Computed values

At the vdW-DF-C09 level, I6In2Pb in R3 shows an enthalpy of formation of -1.1 eV atom⁻¹.
According to r2SCAN+D3(BJ), AgGaP2SSe5 in P1 has an average volume per atom of 23 Å^3/atom.
At the PBEsol+DMFT level, InPd3 in R-3m shows a max. long-lived d moment (PM state) of 0.028 μ_B, a max. instantaneous d moment of 0.672 μ_B and a quasiparticle mass enhancement 1/Z of 1.053.
According to DFT-r2SCAN, BaCaMo4O8 in Amm2 (uniaxial strain ε = +1.2% along [001]) has an a of 10.16 angstrom, a length of lattice vector b of 3.360 angstrom, a lattice parameter c of 9.793 angstrom, a calculated density of 6.849 g cm⁻³, a mean distance to the closest neighbouring atom of 2.115 angstrom and a shortest Ca nearest-neighbour distance of 2.369 angstrom.
In experiments on ZrAl3 (I4/mmm), the volume is 17.26 Å³/atom (diffraction). According to DFT-HSE06, L12 zirconium trialuminide in Pm-3m has an average volume per atom of 17 Å^3/atom.
At the DFT-HSE06 level, BiSbSc2 in P6_3/mmc (under an applied pressure of 2 GPa) shows an average volume per atom of 26 Å^3/atom.
At the DFT (LDA) level, Hf4CuGa in I422 (on the lattice of Ta4CuGa) shows a density of states N(E) averaged over approximately E_F ± 0.2 eV of 1.050 states/eV per atom.
According to DFT (LDA), K2Li2MgTe4Zn in Cm (remark: doubtful: it includes the strain energy of another functional's geometry) has an enthalpy of formation of -0.9 eV atom⁻¹.
According to r2SCAN-L, Ga2InPSb2 in Cm has a density of states N(E) averaged over approximately E_F ± 0.4 eV of 0.083 states/eV per atom.
At the DFT-PBEsol level, Ba4RhAsBrCl in P2/m (-1% uniaxial strain along [010]) (remark: doubtful) shows an ε_∞ (isotropic average) of 7.428 and a static refractive index n(0) averaged over directions of 2.725.
According to DFT-PBEsol, ScLiO2 in P63/mmc has an enthalpy of formation of -2.9 eV atom⁻¹.
At the PBEsol+D3(BJ)-ATM level, MgGa2Te4 in P-42m shows a lowest Γ-point phonon frequency excluding acoustic modes (imaginary reported as negative) of 47.14 1/cm.
At the DFT-PBEsol level, Pd2GeSi in Fm-3m shows an enthalpy of formation of -0.3 eV atom⁻¹.
According to DFT-PBEsol, CuLuPdSn in F-43m (lattice fixed to that of ScPdCuSn) has a lowest Γ-point phonon frequency excluding acoustic modes (imaginary reported as negative) of 116.5 1/cm.
At the MVS level, CaCd2PdPt in Cmcm (remark: doubtful) shows a density of states N(E) averaged over approximately E_F ± 0.2 eV of 0.320 states/eV per atom.
At the DFT (LDA) level, AuIn in I41/amd shows a density of states N(E) averaged over approximately E_F ± 0.2 eV of 0.396 states/eV per atom and an average v_F of 10.11 10⁵ m/s.
According to DFT-PBEsol, InLuO8Sb2 in Cm (remark: without LO-TO splitting) has a highest Γ-point phonon frequency of 843 1/cm.
According to DFT (LDA), GaAuO3 in Cmmm (remark: doubtful) has an electron effective mass of 1.64 m_e.
According to DFT-PBEsol, P2Ru2Y in I4/mmm (strained +2.25% in shear between [100] and [001]) has a density of states N(E) averaged over approximately E_F ± 0.2 eV of 0.382 states/eV per atom, a ΔE vs. the undeformed cell of 2.228 meV atom⁻¹ and a τ of 2.086 GPa.
According to DFT-PBEsol, VGeSb in I4mm (on the lattice of VGeAs) (remark: without LO-TO splitting) has a highest Γ-point phonon frequency of 301 1/cm.
According to DFT-r2SCAN, Pt9Al2Ga in P-3m1 has an enthalpy of formation of -0.6 eV atom⁻¹.
At the TM level, Al2GaN4Sc in Cmmm (uniaxial strain ε = -0.75% along [100]) shows an average volume per atom of 9 Å^3/atom.
According to DFT-HSE06, Lu3P6YZr2 in Amm2 (+0.75% biaxial strain parallel to (010)) has a computed band gap E_g of 0.0 eV.
At the DFT-HSE06 level, GeTa in I4_1md shows an average volume per atom of 18 Å^3/atom.